GGA-PBEsol gives the V<sub>3</sub>Se<sub>4</sub> (110) surface [C2/m] (16.0-Å-thick slab) (remark: not the ground state) an electronic density of states near the Fermi level (within about 0.2 eV) of 0.591 states/eV per atom, a spin polarisation near the Fermi level of 38.32 % and a largest single-site spin moment (m<sub>max</sub>) of 1.806 μB.
HISS gives Pd<sub>5</sub>YMgP<sub>2</sub> [P4/mmm] an electronic density of states near the Fermi level (within about 0.4 eV) of 0.163 states/eV per atom.
GGA-PBEsol gives the InCo<sub>2</sub>Hf<sub>2</sub> (100) surface [P4/mbm] (10.6-Å-thick slab) a γ<sub>surf</sub> of 1.98 J m⁻².
r²SCAN predicts that Sn incorporated on the C sublattice (SnC) (site 1 of 6) in WNb<sub>2</sub>Si<sub>3</sub>C<sub>6</sub> [P3m1] (substituted fraction x = 1/24) has an electronic density of states near the Fermi level (within about 0.4 eV) of 0.290 states/eV per atom.
DFT-LDA gives the MnSrSi (100) surface [P4/nmm] (5.9-Å-thick slab) (remark: doubtful: it includes the strain energy of another functional's geometry) a γ<sub>surf</sub> of 1.22 J m⁻².
PET-MAD-S 1.6 (machine-learned potential) predicts that Bi<sub>3</sub>Pd<sub>4</sub>In [Imm2] has a V/N of 22.0 A^3/atom.
r²SCAN gives Si incorporated on the Ga sublattice (SiGa) (site 1 of 2) in AlGa<sub>3</sub>As<sub>4</sub> [P-4m2] (dopant: Si, 16.7%) a lattice parameter a of 4.046 Å, a c-axis lattice parameter of 11.13 Å, an average distance from the dopant site to its 4 nearest neighbors of 2.399 Å and a relative variation of the volume per atom of -0.009 %.
HSE gives rubidium hexachlorozirconate [I4/m] an incompressibility of 8 GPa.
vdW-DF2 gives GaAlO<sub>3</sub> [P6<sub>1</sub>] a calculated energy band gap of 3.48 eV. Experiment gives GaAlO3 (alloy, R-3c) a band gap of 6.45 eV (film, XPS energy-loss onset).
HSEsol predicts that Ti<sub>6</sub>C<sub>2</sub>O [P4<sub>2</sub>/mnm] has an electronic density of states near the Fermi level (within about 0.4 eV) of 0.363 states/eV per atom.
r²SCAN predicts that O substituting for F in a sheet of TiF (1 in 18) (remark: doubtful) has an electron work function of 4.49 eV.
HSE predicts that Au substituting for Zn in Sc3ZnAl3Si2 [P-62m] (16.7% Au) has an electronic density of states near the Fermi level (within about 0.4 eV) of 0.368 states/eV per atom.
HSE gives a neutral vacancy on the Ni sublattice (VNi) (site 1 of 5) in CuNi<sub>14</sub>Cr [P4/mmm] (32-atom supercell) (remark: doubtful: the cells may be in different spin or electronic states, so their differences needn't come from the stated change) a total spin moment per cell of 28.97 μB and a largest single-site spin moment (m<sub>max</sub>) of 3.266 μB.
HSE predicts that the (11-20) surface of rubidium nickel indium chloride RbNiInCl6 [P312] (12.7 Å film) has a calculated energy band gap of 3.90 eV.
GGA-PBEsol predicts that Ir<sub>2</sub>Ti<sub>2</sub>Gd [Fmmm] has a longitudinal sound velocity v<sub>l</sub> (polycrystalline) of 4.245 km/s, a S-wave velocity of the polycrystalline material of 1.779 km/s and a Debye temperature derived from elastic moduli of 225.0 K.
HSE gives hexagonal Hf6HgBiPb [P-6, #174] an electronic density of states near the Fermi level (within about 0.4 eV) of 0.465 states/eV per atom.
r2SCAN+rVV10 predicts that the AgYOSe (11-20) surface [R-3m] (5.9-Å-thick slab) (remark: doubtful: the cells may differ in a second way, such as a distortion that only some of them made, so their differences needn't come from the stated change) has a calculated smallest valence-to-conduction band gap at the same k-point of 1.803 eV.
SevenNet-0 (machine-learned potential) predicts that a neutral vacancy on the O sublattice (VO) (site 1 of 5) in Bi<sub>6</sub>Ca<sub>4</sub>O<sub>13</sub> [Amm2] (46 atoms per supercell, pure elements as reference) has a formation energy of 2.19 eV.
GGA-PBEsol gives a neutral At vacancy (next to 3 K and 3 Rb) in Rb2KAt3 [P-3m1] (24-atom cell, from the pure elements) a formation energy of 3.19 eV.
BLYP+D3(BJ) gives P substituting for N (next to 1 Ge and 3 Si) in SnGe2Si3N8 [R-3m] (1 in 16) (remark: doubtful: it includes the strain energy of another functional's geometry) a ΔE<sub>sub</sub> of 3.02 eV.
MACE-MPA-0 (machine-learned potential) gives Cu<sub>2</sub>PdNi<sub>5</sub>Mn<sub>4</sub> [I4mm] a Voigt–Reuss–Hill shear modulus of 53.68 GPa, a Young's modulus (Voigt–Reuss–Hill average) of 144.1 GPa, a Γ-point frequency of the computational cell's topmost phonon branch of 256.3 cm-1, an enthalpy of mixing ΔH<sub>mix</sub> from the P4/mmm end members Mn<sub>2</sub>Pd<sub>3</sub>Cu and Mn<sub>2</sub>Ni<sub>3</sub>Cu of 22.98 meV/atom, a Hill-averaged Poisson ratio of 0.343 and a longitudinal sound velocity v<sub>l</sub> (polycrystalline) of 5.235 km/s.
GGA-PBEsol predicts that the Zn<sub>2</sub>CdO<sub>3</sub> (010) surface [Cc] (15.1-Å-thick slab) has an E<sub>vac</sub> − E<sub>CBM</sub> of 5.19 eV.
GGA-PBEsol predicts that NbZr<sub>3</sub>Hf [P-1] has a formation enthalpy of 0.06 eV atom⁻¹.
r²SCAN predicts that the InAgTi (100) surface [C2/m] (21.4-Å-thick slab) has a γ<sub>surf</sub> of 1.23 J m⁻².
r²SCAN predicts that a neutral vacancy on the Cu sublattice (VCu) (site 1 of 2) in Cu<sub>3</sub>Pt<sub>2</sub> [C2/m] (30-atom supercell) has an average outward breathing displacement of the defect's nearest neighbours of -0.024 Å and a maximum host-atom displacement of 0.047 Å.
GGA-PBEsol gives Au incorporated on the Pt sublattice (AuPt) (site 1 of 3) in Al<sub>9</sub>CuNi<sub>2</sub>Pt<sub>3</sub> [P3m1] (substituted fraction x = 1/9) a ΔE<sub>sub</sub> of 1.42 eV.
PET-OMat-S (machine-learned potential) gives AgPdSc [I4mm] a c<sub>44</sub> of 44.18 GPa and a Hill-averaged Poisson ratio of 0.355.
r2SCAN+rVV10 predicts that a neutral Sn self-interstitial (Sn<sub>i</sub>) in SnCdSe<sub>2</sub> [P-1] (24 atoms per supercell, pure elements as reference) (remark: doubtful: it includes the strain energy of another functional's geometry) has a formation energy of 2.42 eV.
r²SCAN predicts that the fluorite-type platinum dialuminide (311) surface (3.6-Å-thick slab) has an electronic density of states near the Fermi level (within about 0.2 eV) of 0.645 states/eV per atom.
optB88-vdW gives Br substituting for Se (next to 3 Ta) in ZrTaSe4 [P-3m1] (1 in 16) an electronic density of states near the Fermi level (within about 0.4 eV) of 0.355 states/eV per atom.
MACE-MPA-0 (machine-learned potential) predicts that ReMoS<sub>4</sub> [C2/m] (remark: doubtful: it includes the strain energy of another functional's geometry) has a formation enthalpy of -0.62 eV atom⁻¹.
r²SCAN predicts that the (100) surface of CaAg2SnS4 [I-42m] (12.2 Å film) has a γ<sub>surf</sub> of 0.66 J m⁻².